Benchmark for B6As (R-3m)

Debye temperature
- calculated, r2SCAN: 1113 K
- experiment: 940 K (boron carbide type, rhombohedral, from elastic constants, from sound velocities)

Band gap
- calculated, HSE06+D3: 3.47 eV
- calculated, PW91: 2.68 eV
- calculated, revPBE: 2.70 eV
- calculated, HSE06: 3.40 eV
- calculated, an optimally tuned hybrid with spin-orbit coupling: 3.61 eV
- calculated, optB88-vdW: 2.67 eV
- calculated, HSE06, with r2SCAN's spin-orbit correction: 3.40 eV
- calculated, GW (G0W0@r2SCAN): 3.57 eV
- calculated, PBEsol+D3(BJ): 2.62 eV
- calculated, LDA: 2.69 eV
- calculated, r2SCAN: 2.88 eV
- calculated, WC: 2.63 eV
- calculated, PBE: 2.65 eV
- calculated, PBEsol: 2.62 eV
- experiment: 3.47 eV (0 K, photoluminescence at 8-294 K)
- experiment: 3.37 eV (294 K, photoluminescence)
- experiment: 3.2 eV